When Co3Rh4Be3 (P4/mmm) is calculated with GGA-PBEsol, the volume is 10.8 Å³ per atom. We ran r²SCAN on MnCoGa2 (R-3m) and found that its largest atomic moment is 3.71 μB, its magnetisation is 0.00 T, its size of the spin polarisation at Fermi level is 0.00 % and its lead of parallel spins over the best other order is -67.8 meV per magnetic atom. In the lab, MnCoGa2 (Fm-3m) shows a saturation moment per atom of 0.335 μB (5 K, magnetometry). When TiWN₃ (titanium tungsten nitride) (Cmcm) is calculated with r²SCAN, the volume is 11.1 Å³ per atom. We ran r²SCAN on ZrTiAs₂ (zirconium titanium arsenide) (P6₃mc) and found that its formation energy is -1.19 eV per atom. When TaVSbTe₆ (P1̄) is calculated with r2SCAN+rVV10, the volume is 29.1 Å³ per atom. We ran isotropic Eliashberg theory in r2SCAN on tetragonal molybdenum monoboride and found that its superconducting temperature by isotropic Eliashberg theory in r2SCAN is 0.7 K. We ran r²SCAN on the (112) surface of LiBe4H5(BH4)4 (I4) and found that its surface energy is 0.04 J/m². We ran HSE on lithium manganese dioxide (I4̄2d) and found that its largest atomic moment is 3.16 μB, its magnetisation is 0.00 T and its lead of parallel spins over the best other order is -71 meV per magnetic atom. When LiMnO2 (Pmmn) is measured, the ordered moment is 3.69 μB (for Mn, at 11 K, by neutron diffraction, on a powder). When GeSiSe₄ (P1̄) is calculated with r2SCAN+rVV10, the magnetic moment is 0.00 μB per atom. We ran r2SCAN+rVV10 on Be₂SiC₂ (P4̄m2) and found that its bulk modulus is 220 GPa. We ran r2SCAN linear response, Monte Carlo on cobaltous oxide (Ama2) and found that its Néel temperature by linear response is 451 K. Measurements on CoO (rocksalt, Fm-3m) find a Néel temperature of 293 K (bulk). When AgNbF₆ (silver niobium fluoride) (Fm3̄m) is calculated with HSE, the calculated least direct gap is 4.53 eV. When RuIrO₅ (ruthenium iridium oxide) (C2/m) is calculated with r2SCAN+rVV10, the density is 7.97 g/cm³, the cohesive energy is 5.01 eV/atom and the states at Fermi level is 0.115 per eV per atom. When YFeAl (Pnma) is calculated with r²SCAN, the bulk modulus is 77 GPa. We ran r²SCAN on HfZr₄C₄ (hafnium zirconium carbide) (C2/m) and found that its formation energy is -0.96 eV per atom. When Ni₃GeS₅ (Cmcm) is calculated with r2SCAN+rVV10, the magnetic moment is 0.00 μB per atom. We ran r²SCAN on Cu₂ZrO₅ (copper zirconium oxide) (Fdd2) and found that its volume is 11.2 Å³ per atom. We ran r²SCAN on Mn₂O(PO₄) (C2/c) and found that its bulk modulus is 142 GPa. When ZrSiTe₄ (Cmc2₁) is calculated with r2SCAN+rVV10, the volume is 29.3 Å³ per atom. When CaSc2Si2 (P42/mnm) is calculated with r²SCAN, the density is 2.87 g/cm³, the energy above competing phases is 133 meV/atom, the cohesive energy is 4.51 eV/atom and the states at Fermi level is 0.30 per eV per atom. We ran r²SCAN on intermetallic FePd₆Ag (Fm3̄m) and found that its shear modulus is 54 GPa and its Young's modulus is 146 GPa. We ran GGA-PBEsol on Sr12Co5FeGa6As6O18 (C222) and found that its volume is 14.6 Å³ per atom. When YSnON (R3m) is calculated with r2SCAN+rVV10, the volume is 17.5 Å³ per atom. We ran r²SCAN on the (130) surface of MoMn2C2 (Cmcm) and found that its surface energy is 1.68 J/m². When BN (F-43m) is calculated with the RPA on formation and cohesion (on r2SCAN's orbitals), the formation energy by the RPA is -1.31 eV per atom and the cohesive energy by the RPA is 6.49 eV per atom. When it is measured, the formation enthalpy is -266.9 kJ/mol, or -1.383 eV/atom (powder, 298.15 K, fluorine bomb calorimetry) and the cohesive energy is 6.5 eV per atom (cubic, corrected for zero-point energy). We ran r2SCAN+rVV10 on Ni₃FeV₄Te₈ (nickel iron vanadium telluride) (Pm) (remark: the magnetic order is undecided) and found that its largest atomic moment is 2.82 μB, its magnetisation is 0.00 T and its size of the spin polarisation at Fermi level is 0.00 %. We ran r²SCAN on Ba₂Ir₂S₅ (barium iridium sulfide) (P1̄) and found that its magnetic moment is 0.00 μB per atom. We ran r²SCAN on intermetallic MgCoNi (Imma) and found that its volume is 13.2 Å³ per atom. When intermetallic Mn₃Co₂Ga (Cmmm) is calculated with r²SCAN, the gain of a spin spiral over the lowest collinear order is 0.0 meV per magnetic atom, the twist of the spin spiral is 0 ° per nm and the angle from collinear of the spiral's nearest spins that turn is 0.00 °. When ZnGeO₂ (R3m) is calculated with r²SCAN, the volume is 12.8 Å³ per atom. When intermetallic Rh₂Al₂Bi (I4/mmm) is calculated with r2SCAN+rVV10, the volume is 16.7 Å³ per atom. When SrCaNd2Co4 (P3m1) is calculated with r²SCAN (remark: 4f moments left out), the magnetic moment is 0.01 μB per atom.